Ti3WC4 [R-3m] by r²SCAN+rVV10 → D_calc 7.70 g/cc, formation energy with respect to competing phases 57 meV atom⁻¹, cohesive energy (E_coh) 7.53 eV/atom, Fermi-level density of states 0.23 per eV per atom
Pd7Ge [Fm-3m] by r²SCAN → ΔEf -0.19 eV/atom
RuIr3O8 [Immm], (010)-oriented surface by r²SCAN → E_vac − EF 5.69 eV
β-VTeO4 by HSE → cell volume per atom 14.2 Å3/atom; vs measured: volume 13.41 Å³/atom (diffraction)
Pd (palladium) by r²SCAN → maximum local moment m_max 0.44 μ_B, magnetisation μ0M 0.32 T, absolute DOS spin polarization at EF 79 %, energy by which FM order is favored over the best competing order 11.7 meV per magnetic atom
SnBrF [P4/nmm] by G0W0@r²SCAN (with r²SCAN's spin-orbit coupling added) → smallest direct bandgap in single-shot GW (G₀W₀) with spin–orbit effects 3.61 eV, calculated energy difference between the lowest direct and fundamental quasiparticle gaps (G₀W₀ including spin–orbit coupling) 0.17 eV
CaSc8In23 [P4/mmm] by r²SCAN → total magnetic moment per atom 0.00 μ_B/atom
CaHfRh4Si4 [P4/mmm], (001) surface by r²SCAN → hydrogen adsorption energy calculated with the r²SCAN functional -0.496 eV
Tl3BiTe [P4/nmm] by r²SCAN → cell volume per atom 33.4 Å3/atom
MoTeSe [P-3m1] by r²SCAN+rVV10 → modulus of rigidity 32 GPa, Young's modulus of elasticity 77 GPa
Hf2Ag [I4/mcm] by r²SCAN+rVV10 → calculated bandgap energy 0.00 eV
Y3Ni [Pnma], (031)-oriented surface by r²SCAN → specific surface energy 1.08 J/m²